tetragonal Hf2Ir2BiSb (P-4m2, #115) by r²SCAN → cell volume per atom 21.4 Å³ per atom
cubic IrCu (Pm-3m, #221) by HSE → cell volume per atom 12.8 Å³ per atom
triclinic K2I3Cl (P-1, #2) by GGA-PBEsol → cell volume per atom 43.6 Å³ per atom
orthorhombic Rb3Li2I5 (Immm, #71) by GGA-PBEsol → cell volume per atom 36.9 Å³ per atom
monoclinic Fr2Na3Br5 (C2/m, #12) by GGA-PBEsol → cell volume per atom 35.1 Å³ per atom
monoclinic AuSbO2 (P2_1/m, #11) by HSE (remark: doubtful: it relaxed to a cell whose proportions differ from the given one's by over 8%) → cell volume per atom 17.3 Å³ per atom
rhombohedral Sr2AsCl (R-3m, #166) by MACE-MPA-0 (machine-learned potential) → cell volume per atom 32.2 Å³ per atom
orthorhombic Cs2PtS2 (Immm, #71) by GGA-PBEsol → cell volume per atom 28.0 Å³ per atom
tetragonal Zr4Ti3NbGe4 (I-42m, #121) by MACE-MPA-0 (machine-learned potential) → cell volume per atom 18.3 Å³ per atom
tetragonal Sc2NiIn (P4/mmm, #123) by MACE-MPA-0 (machine-learned potential) → cell volume per atom 19.2 Å³ per atom
monoclinic Ta2O5 (C2/m, #12), under 3 GPa by r²SCAN → cell volume per atom 13.2 Å³ per atom; vs expt.: Ta2O5 (Pmmm) at ambient pressure: volume = 12.73 Å³/atom (diffraction)
monoclinic Ga2SeS (P2/m, #10) by LDA → cell volume per atom 22.3 Å³ per atom